Calculated properties

monoclinic Bi2Sn2Ag3Cu3 (Pm, monoclinic) was studied in r2SCAN meta-GGA, where its volume equals 20.2 Å³/atom. monoclinic MnMoF5 (C2/c, monoclinic) was studied in GGA-PBEsol, where its volume equals 14.2 Å³/atom. HfNb2WC3 (R3m) (at 1.5 GPa) was studied in r2SCAN meta-GGA, where its volume equals 12.4 Å³/atom. ZnIn2SnN4 (Pm) was studied in r2SCAN meta-GGA, where its volume equals 14.6 Å³/atom. Within GGA-PBEsol, tetragonal CaB2O4 (I4/m, tetragonal) is found to have a volume of 9.8 Å³/atom. Experiment gives CaB2O4 (Pccn) a volume of 10.35 Å³/atom (diffraction). YSc2S3 (P-3m1) (-2% uniaxial strain along [11-20]) was studied in MACE-MPA-0 (machine-learned potential), where its volume equals 18.7 Å³/atom. monoclinic ZnPb5Se6 (C2/m, monoclinic) (ε_[001] = +2%, uniaxial) was studied in PET-OMAD-S (machine-learned potential), where its volume equals 27.1 Å³/atom. Within HSE06 hybrid DFT, tetragonal Nb7Ta (I4/mmm, tetragonal) is found to have a volume of 17.9 Å³/atom. Within rVV10, tetragonal C2CdN2 (P42/mnm, tetragonal) is found to have a volume of 19.4 Å³/atom. Within MACE-MPA-0 (machine-learned potential), triclinic Zn2HgPbTe2Se2 (P1, triclinic) is found to have a volume of 31.5 Å³/atom. Within GGA-PBEsol, monoclinic PbGe2Cl6 (C2/m, monoclinic) is found to have a volume of 34.2 Å³/atom. NbPd6Cu (Amm2) was studied in r2SCAN meta-GGA, where its volume equals 14.8 Å³/atom. rhombohedral Mg5Cd3Te8 (R3m, rhombohedral) was studied in GGA-PBEsol, where its volume equals 33.7 Å³/atom. KCO2H (Cmcm) was studied in r2SCAN meta-GGA, where its volume equals 13.6 Å³/atom. Within GGA-PBEsol, rhombohedral Ni3IrTi4 (R-3m, rhombohedral) is found to have a volume of 13.5 Å³/atom. Within DFT-LDA, cubic AlTlCs2Cl6 (Fm-3m, cubic) is found to have a volume of 28.3 Å³/atom. Within MACE-MPA-0 (machine-learned potential), tetragonal InAcOS2 (P4/nmm, tetragonal) is found to have a volume of 22.7 Å³/atom. Within HSE06 hybrid DFT, rhombohedral Zr2LaNaO6 (R3, rhombohedral) (ε_[1-100] = -2.25%, uniaxial) is found to have a volume of 13.4 Å³/atom. Ru3Ni3Ge2Si2 (Cm) was studied in GGA-PBEsol, where its volume equals 13.5 Å³/atom. Within GGA-PBEsol, rhombohedral Co3RuNbTa (R3m, rhombohedral) (under biaxial strain of +0.8% in the (11-20) plane) is found to have a volume of 13.1 Å³/atom. orthorhombic PtTbC2 (Amm2, orthorhombic) (ε_[100] = +2%, uniaxial) was studied in PET-OMat-S (machine-learned potential), where its volume equals 14.1 Å³/atom. Within rev-vdW-DF2, monoclinic Sn2HfS5Se (Cm, monoclinic) (at 0.5 GPa) is found to have a volume of 23.0 Å³/atom. Within EAM (force field), tetragonal Au4W (I4/m, tetragonal) (ε_[100] = +1%, uniaxial) is found to have a volume of 17.4 Å³/atom. monoclinic NbTaS5 (Pm, monoclinic) was studied in GGA-PBEsol, where its volume equals 23.9 Å³/atom. cubic Ta2FeKO6 (Fm-3m, cubic) was studied in GGA-PBEsol (remark: not the ground state), where its volume equals 12.4 Å³/atom. Within r2SCAN meta-GGA, monoclinic WNb12O33 (C2, monoclinic) (under biaxial strain of -0.5% in the (100) plane) is found to have a volume of 13.8 Å³/atom. Within PET-OMat-S (machine-learned potential), tetragonal NbYO4 (P-4m2, tetragonal) is found to have a volume of 11.8 Å³/atom. Experiment gives NbYO4 (C2/c) a volume of 12.22 Å³/atom (diffraction). Within r2SCAN meta-GGA, cubic AlIr2Nb (Fm-3m, cubic) is found to have a volume of 15.3 Å³/atom. Within HSE06 hybrid DFT, trigonal AlInPAs (P3m1, trigonal) (ε_[1-100] = -1.5%, uniaxial) is found to have a volume of 24.0 Å³/atom. Within GFN1-xTB (tight binding), rhombohedral Sn6GeSi3 (R3m, rhombohedral) (under biaxial strain of +3% in the (0001) plane) is found to have a volume of 30.1 Å³/atom. tetragonal BiTe (P4/mmm, tetragonal) was studied in GGA-PBEsol, where its volume equals 32.4 Å³/atom. In the lab, BiTe (P-3m1) shows a volume of 33.89 Å³/atom (diffraction). cubic ZnIrCrTi (F-43m, cubic) (parallel magnetic moments) was studied in DFT-LDA, where its volume equals 13.3 Å³/atom.